- GaAl₃O₆ in R3̄, rhombohedral, +2% biaxial strain in the (0001) plane: PBE lattice parameter a 5.027 angstrom, cell length c 13.57 angstrom, density 4.138 g/cm3, mean distance to the closest neighbouring atom 1.904 angstrom, shortest center-to-vertex distance in the Al coordination polyhedron 1.881 angstrom, longest Al bond length in the first coordination shell 2.046 angstrom
- InYAl2N4 in P-42m, +1% biaxial strain in the (110) plane: PBE lattice parameter a 4.725 angstrom, cell length c 4.949 angstrom, density 4.716 g/cm3, mean distance to the closest neighbouring atom 2.021 angstrom, shortest center-to-vertex distance in the Al coordination polyhedron 1.952 angstrom, longest Al bond length in the first coordination shell 1.968 angstrom
- RhCo3 in Cmmm: PBE lattice parameter a 5.170 angstrom, lattice constant b 14.19 angstrom, cell length c 2.592 angstrom, density 9.774 g/cm3, mean distance to the closest neighbouring atom 2.493 angstrom, shortest center-to-vertex distance in the Rh coordination polyhedron 2.571 angstrom
- Ga in I-43d, -0.5% biaxial strain in the (111) plane: r2SCAN lattice parameter a 5.971 angstrom, density 6.528 g/cm3, mean distance to the closest neighbouring atom 2.783 angstrom, shortest center-to-vertex distance in the Ga coordination polyhedron 2.783 angstrom, longest Ga bond length in the first coordination shell 2.800 angstrom, strain perpendicular to the (111) plane 0.583 %; vs observed: unstrained Ga (orthorhombic, Cmce): density = 5.9 g/cm³ (293 K)
- AgCu₇O₄ in P2/m, monoclinic, -0.75% biaxial strain in the (010) plane: PBEsol lattice parameter a 4.262 angstrom, lattice constant b 5.808 angstrom, cell length c 6.439 angstrom, density 6.510 g/cm3, mean distance to the closest neighbouring atom 1.853 angstrom, shortest center-to-vertex distance in the Cu coordination polyhedron 1.825 angstrom
- CoCuAl5 in Cm: PBEsol lattice parameter a 8.773 angstrom, lattice constant b 2.795 angstrom, cell length c 8.033 angstrom, density 4.345 g/cm3, mean distance to the closest neighbouring atom 2.533 angstrom, conventional unit cell angle β 92.80 deg
- W₂Mo₂STe₇ in Pm, monoclinic, +1% uniaxial strain along [100]: rev-vdW-DF2 lattice parameter a 6.096 angstrom, lattice constant b 3.483 angstrom, cell length c 13.98 angstrom, density 8.310 g/cm3, mean distance to the closest neighbouring atom 2.655 angstrom, shortest center-to-vertex distance in the S coordination polyhedron 2.414 angstrom
- VTa₂NbC₄ in Pmm2, orthorhombic, -0.75% uniaxial strain along [100]: r2SCAN lattice parameter a 3.101 angstrom, lattice constant b 4.408 angstrom, cell length c 6.247 angstrom, density 10.77 g/cm3, mean distance to the closest neighbouring atom 2.176 angstrom, shortest center-to-vertex distance in the C coordination polyhedron 2.157 angstrom
- SrAl2ZrO6 in P4/mmm: r2SCAN lattice parameter a 3.684 angstrom, cell length c 7.377 angstrom, density 5.453 g/cm3, mean distance to the closest neighbouring atom 1.979 angstrom
- Ge₂SiN₄ in Cc, monoclinic: PBEsol lattice parameter a 6.731 angstrom, lattice constant b 9.451 angstrom, cell length c 5.789 angstrom, density 5.078 g/cm3, mean distance to the closest neighbouring atom 1.782 angstrom, conventional unit cell angle β 125.4 deg
- open-framework Si (Si24), -3.6% uniaxial strain along [010]: PBE lattice parameter a 3.879 angstrom, lattice constant b 10.36 angstrom, cell length c 12.87 angstrom, density 2.164 g/cm3, mean distance to the closest neighbouring atom 2.316 angstrom, shortest center-to-vertex distance in the Si coordination polyhedron 2.298 angstrom; vs observed: Si (Cmcm): a = 3.818, b = 10.692, c = 12.637 Å (powder X-ray diffraction, on the paper's own axes); unstrained Si (Si24, Cmcm): density = 2.163 g/cm³
- ζ′-Ag₂Ga, +0.5% biaxial strain in the (0001) plane: PBE lattice parameter a 7.844 angstrom, cell length c 2.937 angstrom, density 9.085 g/cm3, mean distance to the closest neighbouring atom 2.773 angstrom, shortest center-to-vertex distance in the Ga coordination polyhedron 2.731 angstrom, longest Ga bond length in the first coordination shell 2.937 angstrom
- CdZnF₄, two-dimensional crystal: PBEsol lattice parameter a 3.289 angstrom, lattice constant b 5.754 angstrom, mean distance to the closest neighbouring atom 2.081 angstrom, vertical distance between the top and bottom atoms 2.008 angstrom, shortest center-to-vertex distance in the Cd coordination polyhedron 2.228 angstrom, longest Cd bond length in the first coordination shell 2.247 angstrom
- ZrTaCSi in R3m, at 4 GPa: PBE lattice parameter a 3.201 angstrom, cell length c 20.00 angstrom, density 8.767 g/cm3, mean distance to the closest neighbouring atom 2.342 angstrom, shortest center-to-vertex distance in the Zr coordination polyhedron 2.280 angstrom, longest Zr bond length in the first coordination shell 2.280 angstrom
- WNbTe₄, two-dimensional crystal: PBEsol lattice parameter a 3.534 angstrom, lattice constant b 6.125 angstrom, mean distance to the closest neighbouring atom 2.729 angstrom, vertical distance between the top and bottom atoms 3.838 angstrom, shortest center-to-vertex distance in the Te coordination polyhedron 2.710 angstrom, longest Te bond length in the first coordination shell 2.793 angstrom
- ZrSiO4 in I41/amd: PBEsol lattice parameter a 6.618 angstrom, cell length c 5.986 angstrom, density 4.644 g/cm3, mean distance to the closest neighbouring atom 1.715 angstrom, shortest center-to-vertex distance in the O coordination polyhedron 1.633 angstrom, longest O bond length in the first coordination shell 1.633 angstrom; vs observed: a = 6.6, c = 5.98 Å (zircon, single crystal, high (undamaged) zircon), density = 4.69 g/cm³ (zircon, high type)
- InGaAl₂O₆ in R3, rhombohedral: PBEsol lattice parameter a 5.006 angstrom, cell length c 13.55 angstrom, density 5.667 g/cm3, mean distance to the closest neighbouring atom 1.913 angstrom, shortest center-to-vertex distance in the Ga coordination polyhedron 1.933 angstrom, longest Ga bond length in the first coordination shell 2.129 angstrom
- In₅Al₃N₈ in P3m1, trigonal, +0.8% biaxial strain in the (0001) plane: PBE lattice parameter a 3.422 angstrom, cell length c 22.20 angstrom, density 5.658 g/cm3, mean distance to the closest neighbouring atom 2.022 angstrom, shortest center-to-vertex distance in the N coordination polyhedron 1.881 angstrom, longest N bond length in the first coordination shell 2.207 angstrom
- SnPbSTe in Pmn2₁, orthorhombic, -2% biaxial strain in the (010) plane: rev-vdW-DF2 lattice parameter a 4.244 angstrom, lattice constant b 12.06 angstrom, cell length c 4.454 angstrom, density 7.071 g/cm3, mean distance to the closest neighbouring atom 2.850 angstrom, shortest center-to-vertex distance in the Pb coordination polyhedron 2.707 angstrom
- In3AlP4 in Amm2, +2% uniaxial strain along [010]: PBE lattice parameter a 4.128 angstrom, lattice constant b 8.427 angstrom, cell length c 11.56 angstrom, density 4.089 g/cm3, mean distance to the closest neighbouring atom 2.489 angstrom, shortest center-to-vertex distance in the Al coordination polyhedron 2.428 angstrom
- Cs₂MnFeS₄ in Imm2, orthorhombic, -3% biaxial strain in the (001) plane: PBE (remark: not the ground state) lattice parameter a 6.987 angstrom, lattice constant b 11.79 angstrom, cell length c 5.488 angstrom, density 3.710 g/cm3, mean distance to the closest neighbouring atom 2.493 angstrom, shortest center-to-vertex distance in the Fe coordination polyhedron 2.210 angstrom
- GaBP₂ in R3m, rhombohedral, -2% biaxial strain in the (0001) plane: PBE lattice parameter a 3.474 angstrom, cell length c 17.85 angstrom, density 3.803 g/cm3, mean distance to the closest neighbouring atom 2.069 angstrom, shortest center-to-vertex distance in the Ga coordination polyhedron 2.249 angstrom, longest Ga bond length in the first coordination shell 2.356 angstrom
- Al₅GaP₆ in P31m, trigonal, -0.8% biaxial strain in the (0001) plane: PBE lattice parameter a 6.678 angstrom, cell length c 6.410 angstrom, density 2.619 g/cm3, mean distance to the closest neighbouring atom 2.370 angstrom, shortest center-to-vertex distance in the P coordination polyhedron 2.368 angstrom, longest P bond length in the first coordination shell 2.393 angstrom
- CdZnGeO4 in Imma, +1% biaxial strain in the (010) plane: PBEsol lattice parameter a 6.043 angstrom, lattice constant b 6.016 angstrom, cell length c 8.987 angstrom, density 6.392 g/cm3, mean distance to the closest neighbouring atom 1.972 angstrom, shortest center-to-vertex distance in the O coordination polyhedron 1.883 angstrom